First-principles data

crystal  symmetry  case  functional  remark  result  experimental value
CdSnO2  #99  under an applied pressure of 1.5 GPa  DFT-LDA  doubtful: the gap is so narrow that the bands may be inverted  orientationally averaged effective hole mass (harmonic average) 0.602 mₑ  -
YZrCl2  -  sheet  r2SCAN meta-GGA  -  softest optical mode frequency at q = 0 (negative if unstable) 77.80 1/cm  -
CdSiN2  R3m  on the lattice of ZnSiN2  HSE06 hybrid DFT  -  theoretical lowest direct band-gap energy E_dir 1.266 eV  -
wurtzite SiGe  -  biaxial ε∥ = +1.2%, (11-20) plane  LAK  -  theoretical lowest direct band-gap energy E_dir 1.024 eV  -
Ga7BN8  #6  -  PET-OMAD-S (machine-learned potential)  -  cell volume per atom 10.5 A^3/atom  -
BaSrZr2O6  #123  -  PET-OMAD-S (machine-learned potential)  -  elastic stiffness coefficient c44 72.06 GPa; Poisson's ratio (Voigt–Reuss–Hill average) 0.258; longitudinal acoustic velocity (polycrystalline average) 6.856 km s⁻¹; aggregate shear-wave velocity VS 3.913 km s⁻¹; Debye temperature derived from elastic moduli 532.9 K  -
hexagonal dilithium peroxide  -  -  GW (G0W0@PBE)  -  theoretical lowest direct band-gap energy E_dir 5.062 eV  optical gap 3.0 eV (powder, 295 K, UV/Vis diffuse reflectance)
monoclinic lithium metaborate  -  -  DFT (PBEsol)  -  cell volume per atom 9.3 A^3/atom  volume 9.26 Å³/atom (diffraction)
Ge2SbSe2I3  #63  -  r2SCAN+rVV10  doubtful: it includes the strain energy of another functional's geometry  formation enthalpy -0.35 eV/atom  -
SbO2  Fm-3m  -  DFT (PBEsol)  -  cell volume per atom 12.0 A^3/atom  SbO2 (Pna21): volume 12.83 Å³/atom (diffraction)
In2Ga2AlP5  #8  biaxially strained by +2% in the (010) plane, cell otherwise fixed  PET-OMat-S (machine-learned potential)  -  total energy per atom referenced to zero strain 9.413 meV per atom; average in-plane normal stress (+ tensile, − compressive) 3.136 GPa  -
HfZrO4 (hafnium zirconate)  #115  biaxial ε∥ = +3%, (001) plane  DFT (PBE)  -  lattice strain Δd/d0 of the (001) planes -1.026 %  -
hexagonal lanthanum sesquioxide  #164  -  RPBE  -  cell volume per atom 17.1 A^3/atom  La2O3 (Ia-3): volume 18.62 Å³/atom (diffraction)
GaAlO3  #1  lattice fixed to that of InAlO3  PBE0@PBE  -  theoretical band gap Eg 4.01 eV  GaAlO3 (alloy, R-3c): band gap 6.45 eV (film, XPS energy-loss onset)
Sr2SnZrO6  #87  -  MACE-MPA-0 (machine-learned potential)  -  softest optical mode frequency at q = 0 (negative if unstable) -80.52 1/cm  -
Fe2GeC4  #227  lattice fixed to that of Fe2GeO4  optB88-vdW  -  total magnetic moment per atom 0.39 μ_B/atom  -
HfNbN2  P4/mmm  on the lattice of HfVN2  DFT-LDA  -  DOS near EF (about ±0.2 eV) 0.412 states/eV per atom; mean carrier speed at the Fermi energy 8.653 10⁵ m/s  -
Sr2Mg2MnF10  #12  -  r2SCAN meta-GGA  -  maximum site-projected spin moment 4.610 μB  -
HfS2 (hafnium(IV) sulfide)  #186  -  PBE+D3(BJ)  -  volumetric mass density 6.140 g/cm³; mean NN distance 2.542 Å; cell length a 3.609 Å; unit-cell parameter c 11.63 Å; shortest interatomic distance involving Hf 2.541 Å  HfS2 (hexagonal, P-3m1): density 6.03 g/cm³ (theoretical density)
Pb7SnS4Se4  #65  -  PET-MAD-S 1.6 (machine-learned potential)  -  softest optical mode frequency at q = 0 (negative if unstable) -135.2 1/cm  -
Zn2CrAs2O9  #1  -  PBE+U  -  formation enthalpy -1.72 eV/atom  -
B1 barium monoselenide  -  biaxial ε∥ = +1.6%, (001) plane  DFT (PBE)  -  cell volume per atom 38.1 A^3/atom  unstrained BaSe (Fm-3m): volume 35.94 Å³/atom (diffraction)
In3ScO6  #146  biaxial ε∥ = -0.75%, (0001) plane  DFT (PBEsol)  -  total energy per atom referenced to zero strain 1.504 meV per atom; average in-plane normal stress (+ tensile, − compressive) -2.375 GPa  -
3C-carborundum  -  [001]–[110] shear strain: +3.6%  DFT (PBE)  -  mean NN distance 1.880 Å; minimum first-shell distance around Si 1.880 Å; first-shell Si bond distance (max.) 1.920 Å  -
LiNO3  R-3c  -0.5% uniaxial strain along [11-20]  PBE0@PBE  -  theoretical band gap Eg 6.03 eV  -
FeNiB  #69  -  DFT (PBE)  -  cell volume per atom 8.9 A^3/atom  -
HfSSe  P3m1  -  optB88-vdW  -  softest optical mode frequency at q = 0 (negative if unstable) 109.8 1/cm  -
Al2Ga4P3As3  P1  -2% uniaxial strain along [010]  PET-MAD-S 1.6+D3(BJ) (machine-learned potential)  -  total energy per atom referenced to zero strain 3.089 meV per atom; uniaxial stress (tension positive) -2.330 GPa  -
h-boron nitride  #194  -  r2SCAN+rVV10  -  cell volume per atom 8.8 A^3/atom  volume 9.04 Å³/atom (diffraction)
TaSi3C4  #156  +1.5% [11-20] uniaxial strain  r2SCAN meta-GGA  -  DOS near EF (about ±0.4 eV) 0.132 states/eV per atom; total energy per atom referenced to zero strain 3.066 meV per atom; uniaxial stress (tension positive) 5.913 GPa  -
In4Ga2N3As3  #8  -  DFT-LDA  -  theoretical band gap Eg 0.00 eV  -
Cd3SeTe2  P-6m2  -  DFT (PBEsol)  -  volumetric mass density 7.181 g/cm³; mean NN distance 2.932 Å; cell length a 4.115 Å; unit-cell parameter c 10.59 Å; average distance from the Cd site to its first coordination shell 2.987 Å  -